Computed values

NiGe (P4/nmm), (001) surface, 19.2 Å film; GGA-PBEsol (remark: doubtful); electronic density of states near the Fermi level (within about 0.2 eV) 0.476 states/eV per atom
Ge7S2SeTe4 (Cm), Te_i (q = 0), 42-atom supercell, referenced to the pure elements; MACE-MPA-0 (machine-learned potential); formation energy 1.04 eV
Ta2CoNi5Al4 (I4/mmm); N12; E_form -0.53 eV per atom
La3Al5SnO14 (P321); GGA-PBEsol; directionally averaged hole effective mass (harmonic mean) 2.856 m_0
V5S4 (I4/m), Cl_S, substitution level 1/12; DFT-LDA; electronic density of states near the Fermi level (within about 0.4 eV) 0.681 states/eV per atom
Y8SiSe3S4 (R-3m), Y_i (q = 0), simulation box of 32 atoms; HSE; electronic density of states near the Fermi level (within about 0.4 eV) 0.362 states/eV per atom
TiV6Mo5 (010) (Cmmm), 19.4 Å thick film; r²SCAN; average nearest-neighbor distance 2.596 Å; film thickness (nucleus to nucleus) 17.30 Å; minimum nearest-neighbour distance 2.529 Å
NbW2Ge2Si4 (I4mm), (110) surface, 6.9 Å film; r²SCAN+SOC (remark: doubtful: it includes the strain energy of another functional's geometry); surface energy per unit area 2.11 J/m²
OsTlO3 (R-3), Tl_Os (q = 0), simulation box of 40 atoms; BLYP (remark: doubtful); net spin magnetisation per cell 0.010 Bohr magnetons; maximum site-projected spin moment 0.002 Bohr magnetons
In4Sn5 (I4/mmm), v_Sn (q = 0) (next to 6 In and 6 Sn), simulation box of 27 atoms; BEEF-vdW; electronic density of states near the Fermi level (within about 0.4 eV) 0.493 states/eV per atom
Y2ZnAl (Amm2), Y_i (q = 0), simulation box of 24 atoms; r²SCAN; greatest distance moved by any host atom 0.808 Å
tetradymite Bi2Te2S, Si_S, 25% Si doping; r²SCAN+rVV10; calculated largest energy gap near the Fermi level 0.245 eV; calculated HOMO-LUMO gap 0.000 eV; vs measured: undoped Bi2Te2S (R-3m): band gap = 0.22 eV (polycrystal, from the Seebeck coefficient against temperature)
RbCaCl3 (P4/mbm); r²SCAN; atomic volume 30.2 Å3/atom
MnRh2Ga (110) (Fm-3m), 10.6 Å thick film; HISS; calculated E_gap 0.00 eV
CaMgTi4O8 (Amm2); SevenNet-l3i5 (machine-learned potential); transverse acoustic velocity vT in polycrystalline form 4.112 km/s; Debye temperature from elastic constants 626.5 K
Cu3AsS4 (P-43m); optPBE-vdW; electronic density of states near the Fermi level (within about 0.4 eV) 0.491 states/eV per atom
ordered CdS0.6Te0.4 (R3m); GGA-PBEsol; Voigt–Reuss–Hill shear modulus 15.30 GPa; polycrystalline Young's modulus (Hill) 41.68 GPa; C11 74.99 GPa; C12 39.50 GPa; C13 35.56 GPa; C33 83.09 GPa
kesterite Cu2ZnGeS4 (I-4), Se substituting for Cu (site 2 of 2), 1 in 8; vdW-DF2; calculated largest energy gap near the Fermi level 0.542 eV; calculated HOMO-LUMO gap 0.000 eV; vs measured: undoped Cu2ZnGeS4 (I-4): band gap = 2.25 eV (single crystal, spectroscopic ellipsometry at room temperature)
CoPt2Cu, (110)-oriented film, ~8 Å thick, outermost Co replaced by Al; HSE; electronic density of states near the Fermi level (within about 0.2 eV) 0.265 states/eV per atom; near-EF spin polarization -29.29 %; maximum site-projected spin moment 2.422 Bohr magnetons
MgPd5 (R32), Au_Pd (next to 2 Mg and 10 Pd), substitution level 1/20; DFT-LDA (remark: doubtful: it includes the strain energy of another functional's geometry); substitution energy -0.20 eV
Zr5In (010) (Cmmm), 20.4 Å thick film; MACE-MPA-0 (machine-learned potential); surface energy per unit area 1.56 J/m²
KGeO6I (P312), v_O (q = 0), 27-atom supercell, referenced to the pure elements; HSE; formation energy 1.49 eV
Ca3ZnAl3Ge2 (10-10) (P-62m), 12.1 Å thick film; r²SCAN; electronic density of states near the Fermi level (within about 0.2 eV) 0.236 states/eV per atom
Ti3Nb2C4 (C2/m); r²SCAN; atomic volume 11.6 Å3/atom
Pt2Pd8Sn (C2/m); MACE-MPA-0 (machine-learned potential); Voigt–Reuss–Hill shear modulus 49.40 GPa; polycrystalline Young's modulus (Hill) 134.9 GPa; ν_VRH 0.366; longitudinal acoustic velocity (polycrystalline average) 4.237 km/s; transverse acoustic velocity vT in polycrystalline form 1.948 km/s; Debye temperature from elastic constants 260.6 K
Y5SiSe5 (P-1), v_Y (q = 0) (site 3 of 3), simulation box of 33 atoms; r²SCAN+rVV10 (remark: doubtful: the average over energy may be far from the value at the Fermi level itself, and can even change the other way); electronic density of states near the Fermi level (within about 0.4 eV) 0.112 states/eV per atom
NbOBr2 (P-1), nanosheet, 1-layer-thick film; DFT-LDA; ionisation energy 5.78 eV
PdNi7 (11-20) (R-3m), 6.3 Å thick film; GGA-PBEsol; total magnetic moment per atom 0.66 μB/atom
Nb4AlGeC2 (11-20) (P-6m2), 4.7 Å thick film; r²SCAN+D3(BJ)-ATM; surface energy per unit area 2.64 J/m²
SrPdCuGe2 (I-4m2), In_Ge, substitution level 1/10; HSE; electronic density of states near the Fermi level (within about 0.4 eV) 0.357 states/eV per atom
Ni2P2O7 (C2/m), (110) surface, 5.0 Å film; GGA-PBEsol (remark: not the ground state); total magnetic moment per atom 0.36 μB/atom
HoOF (R-3m), (0001) surface, 18.8 Å film; GGA-PBEsol; calculated E_gap 0.53 eV